Computed values

Stillinger-Weber (force field) predicts that zinc blende ZnTe (at a pressure of 2 GPa) has a cell volume per atom of 27.4 Å^3/atom. In the lab, ZnTe (F-43m) at ambient pressure shows a volume of 28.08 Å³/atom (diffraction).